DFT results

According to PET-OMat-S+D3(BJ) (machine-learned potential), monoclinic Hf1 S2 Se2 Zr1 (space group Pm) (+2.4% uniaxial strain along [010], other dimensions held) (remark: without LO-TO splitting) has a top zone-centre optical mode of 300 cm^-1.

According to PET-OMAD-S (machine-learned potential), a 2D form of In1 Sb1 Se2 Te1 (+2% biaxial strain in its plane) (remark: without LO-TO splitting) has a top zone-centre optical mode of 183 cm^-1.

According to PBE+D3(BJ), trigonal S1 Se1 Zr1 (space group P3m1) (+1.2% uniaxial strain along [11-20]) (remark: without LO-TO splitting) has a top zone-centre optical mode of 306 cm^-1.

According to GGA-PBEsol, tetragonal Al2 Ga1 N4 Sc1 (space group P4̄2m) (remark: without LO-TO splitting) has a top zone-centre optical mode of 699 cm^-1.

According to LDA, tetragonal Ag1 Ti2 (space group I4/mmm) (+3% uniaxial strain along [110], other dimensions held) (remark: without LO-TO splitting) has a top zone-centre optical mode of 292 cm^-1.

At the MACE-MPA-0 (machine-learned potential) level, rhombohedral Mn6 Se5 Te1 (space group R32) (remark: without LO-TO splitting) shows a top zone-centre optical mode of 171 cm^-1.

At the GGA-PBEsol level, orthorhombic B2 Ga1 N3 (space group Imm2) (+0.8% biaxial strain in the (001) plane) (remark: without LO-TO splitting) shows a top zone-centre optical mode of 942 cm^-1.

According to GGA-PBEsol, trigonal Ge1 S1 Se2 Sn2 (space group P3m1) (remark: without LO-TO splitting) has a top zone-centre optical mode of 212 cm^-1.

According to GGA-PBEsol, tetragonal O2 Zr1 (space group P4₂/nmc) (remark: without LO-TO splitting) has a top zone-centre optical mode of 641 cm^-1. Experimentally, it has a highest zone-centre phonon of 648 cm⁻¹ (tetragonal, powder, Raman spectroscopy).

At the GGA-PBEsol level, D019 MgCd3 (space group P63/mmc) (remark: without LO-TO splitting) shows a top zone-centre optical mode of 230 cm^-1.

At the GGA-PBEsol level, monoclinic Bi2 Nb1 Ta1 (space group Cm) (remark: without LO-TO splitting) shows a top zone-centre optical mode of 216 cm^-1.

According to GGA-PBEsol, trigonal Cd1 Hg1 Se2 (space group P3m1) (remark: without LO-TO splitting) has a top zone-centre optical mode of 181 cm^-1.

According to SevenNet-0 (machine-learned potential), Cs2GeI6 (space group Fm-3m) (remark: without LO-TO splitting) has a top zone-centre optical mode of 129 cm^-1.

According to PET-OMat-S+D3(BJ) (machine-learned potential), trigonal Se1 Te1 Zn2 (space group P3m1) (+3% biaxial strain in the (0001) plane) (remark: without LO-TO splitting) has a top zone-centre optical mode of 206 cm^-1.

At the GGA-PBEsol level, rosiaite-type NiSb₂O₆ (remark: without LO-TO splitting) shows a top zone-centre optical mode of 635 cm^-1.

At the GGA-PBEsol level, a 2D form of Bi2 Ge1 Te4 (-0.8% biaxial strain in its plane) (remark: without LO-TO splitting) shows a top zone-centre optical mode of 183 cm^-1.

At the PET-OMat-S (machine-learned potential) level, PdNi4Si10 (space group Immm) (remark: without LO-TO splitting) shows a top zone-centre optical mode of 394 cm^-1.

At the GGA-PBEsol level, RhPb (space group P63/mmc) (on the lattice of RhSn) (remark: without LO-TO splitting) shows a top zone-centre optical mode of 199 cm^-1.

According to PET-OMat-S (machine-learned potential), cubic LiI (at 2 GPa) (remark: without LO-TO splitting) has a top zone-centre optical mode of 172 cm^-1. Experimentally, LiI (Fm-3m) has a highest zone-centre phonon of 144 cm⁻¹ (film, far-infrared transmission).

According to MACE-MPA-0 (machine-learned potential), cubic N1 Ti1 (space group Fm3̄m) (on the lattice of ZrN) (remark: without LO-TO splitting) has a top zone-centre optical mode of 178 cm^-1.

At the PET-OMat-S (machine-learned potential) level, cubic Al1 Cu1 (space group Pm3̄m) (remark: without LO-TO splitting) shows a top zone-centre optical mode of 247 cm^-1.

At the PET-OMat-S (machine-learned potential) level, Zn4SnSe4Te (space group R3m) (remark: without LO-TO splitting) shows a top zone-centre optical mode of 243 cm^-1.

At the GGA-PBEsol level, orthorhombic O5 Sb1 Ta1 (space group Amm2) (remark: without LO-TO splitting) shows a top zone-centre optical mode of 881 cm^-1.

At the MACE-MPA-0 (machine-learned potential) level, BaCaRu2O6 (space group I-42m) (remark: without LO-TO splitting) shows a top zone-centre optical mode of 582 cm^-1.

According to PET-OMat-S (machine-learned potential), Zr2Ag (space group I4/mmm) (at 1.5 GPa) (remark: without LO-TO splitting) has a top zone-centre optical mode of 197 cm^-1.

According to PET-MAD-S 1.6 (machine-learned potential), Au6CdZrSe6 (space group R3) (remark: without LO-TO splitting) has a top zone-centre optical mode of 238 cm^-1.

At the GGA-PBE level, orthorhombic Si1 Sn1 (space group Pmma) (+1.5% biaxial strain in the (001) plane) (remark: without LO-TO splitting) shows a top zone-centre optical mode of 374 cm^-1.

At the GFN1-xTB (tight binding) level, zinc-blende BP (-2% uniaxial strain along [110]) (remark: without LO-TO splitting) shows a top zone-centre optical mode of 804 cm^-1. Experimentally, unstrained BP (zinc blende, F-43m) has a highest zone-centre phonon of 794 cm⁻¹ (300 K, Raman scattering).

According to PET-MAD-S 1.6 (machine-learned potential), cubic La1 Pd3 Se4 (space group Pm3̄n) (remark: without LO-TO splitting) has a top zone-centre optical mode of 242 cm^-1.

According to GGA-PBEsol, rhombohedral N5 Nb1 Ti4 (space group R3̄m) (remark: without LO-TO splitting) has a top zone-centre optical mode of 607 cm^-1.

According to PET-OMat-S (machine-learned potential), rhombohedral C5 Si4 W1 (space group R3m) (remark: without LO-TO splitting) has a top zone-centre optical mode of 851 cm^-1.

At the PET-OMAD-S (machine-learned potential) level, CdZn4S5 (space group R3m) (remark: without LO-TO splitting) shows a top zone-centre optical mode of 348 cm^-1.